Calculated properties

AlWTiHf2N5 (Imm2), -1% [010] uniaxial strain by GGA-PBEsol => volume 10.1 Å³ per atom
Hf4ZrTiS2Se10 (P1) by MACE-MPA-0+D3(BJ) (machine-learned potential) => volume 23.0 Å³ per atom
C10H12N4O5Se (P1) by HSE06+D3 => volume 9.4 Å³ per atom
Lu3AlO6 (Cmc21) by HSE => volume 12.5 Å³ per atom
ScAgLi2 (Fm-3m) by MS0 => volume 17.0 Å³ per atom
FeIr4In3 (P4/mmm) by GGA-PBEsol => volume 15.7 Å³ per atom
Sc4N2Te3 (Pnma), +1.5% [100] uniaxial strain by GGA-PBEsol => volume 22.0 Å³ per atom
zinc-blende BeS, ε_biax = -1.5% in the (111) plane by GGA-PBEsol => volume 13.8 Å³ per atom
HfTaMo2Ge2 (P4mm) by LAK => volume 17.3 Å³ per atom
BaCu2O2 (I41/amd) by rigid-ion Morse (force field) (remark: doubtful: it relaxed to a cell whose proportions differ from the given one's by over 8%) => volume 16.0 Å³ per atom [measured: volume 16.48 Å³/atom (diffraction)]
HgSc4P4Te (R3m) by HSE => volume 20.4 Å³ per atom
WRu2Ni3Al4 (P4mm), +3% [110] uniaxial strain by r²SCAN => volume 12.9 Å³ per atom
P3AsS6 (P21/m) by rev-vdW-DF2 => volume 20.6 Å³ per atom
CClN (I4mm), external pressure of 4 GPa by r2SCAN+D3(BJ) => volume 17.8 Å³ per atom [measured: CClN (Pmmn) at ambient pressure: volume 21.63 Å³/atom (diffraction)]
Ba4PtSI2 (P2/m) by MACE-MPA-0 (machine-learned potential) => volume 39.7 Å³ per atom
Sn3Ge12Si (P3m1) by BLYP => volume 28.0 Å³ per atom
KNaTa2O6 (Amm2) by SevenNet-0 (machine-learned potential) => volume 12.9 Å³ per atom
Mn3Cu2IrSi6 (C2/m) by HSE => volume 11.4 Å³ per atom
H4SnNI3 (R3) by MACE-MPA-0 (machine-learned potential) => volume 28.4 Å³ per atom
ZnTe (P63mc), ε_biax = +2% in the (0001) plane by bond-order (force field) => volume 28.0 Å³ per atom [measured: unstrained ZnTe (F-43m): volume 28.22 Å³/atom (diffraction)]
MgIn2Te4 (I422), at 4 GPa by r²SCAN => volume 29.7 Å³ per atom
Au2Al2C3 (R3m) by GGA-PBEsol => volume 13.2 Å³ per atom
Ba4HgPb2 (R-3m) by GGA-PBEsol => volume 41.4 Å³ per atom
CS2 (P42/mnm) by r2SCAN+D3(BJ) => volume 26.9 Å³ per atom